{"compound": "CsErZnSe3", "space_group": "Cmcm", "method": "r2SCAN+D4", "lattice constant a [Å]": 4.106, "lattice constant b [Å]": 15.943, "lattice constant c [Å]": 10.832, "experimental value": "a = 4.117, b = 15.816, c = 10.857 Å (153 K, diffraction, on the paper's own axes)"}
{"compound": "Sc5Si3", "space_group": "P63/mcm", "method": "vdW-DF3-opt2", "lattice constant a [Å]": 7.850, "lattice constant c [Å]": 5.776, "experimental value": "a = 7.861, c = 5.812 Å (cell quoted from ICSD entry 23932)"}
{"compound": "IrAs3 (iridium triarsenide)", "space_group": "Im-3", "method": "rVV10", "lattice constant a [Å]": 8.687, "experimental value": "a = 8.469 Å (skutterudite, 298 K)"}
{"compound": "Ba3Bi2TeO9", "space_group": "P-3c1", "method": "r2SCAN+rVV10", "lattice constant a [Å]": 6.194, "lattice constant c [Å]": 14.711, "experimental value": "a = 6.183, c = 14.864 Å (diffraction)"}
{"compound": "ZnTe", "space_group": "F-43m", "method": "r2SCAN0", "lattice constant a [Å]": 6.109, "experimental value": "a = 6.09 Å (zincblende, 300 K)"}
{"compound": "OsGe2 (osmium digermanide)", "space_group": "C2/m", "method": "BEEF-vdW", "lattice constant a [Å]": 9.130, "lattice constant b [Å]": 3.137, "lattice constant c [Å]": 7.786, "cell angle β [degrees]": 119.18}
{"compound": "NaYbS2", "space_group": "R-3m", "method": "PBE0", "lattice constant a [Å]": 3.922, "lattice constant c [Å]": 19.823, "experimental value": "a = 3.904 Å (tabulated as the in-plane octahedron edge)"}
{"compound": "Rb2CuCl4 (rubidium tetrachlorocuprate(II))", "space_group": "Cmce", "method": "HSE06", "lattice constant a [Å]": 15.628, "lattice constant b [Å]": 7.321, "lattice constant c [Å]": 7.321, "experimental value": "a = 15.54 Å (295 K, neutron powder diffraction, on the paper's own axes)"}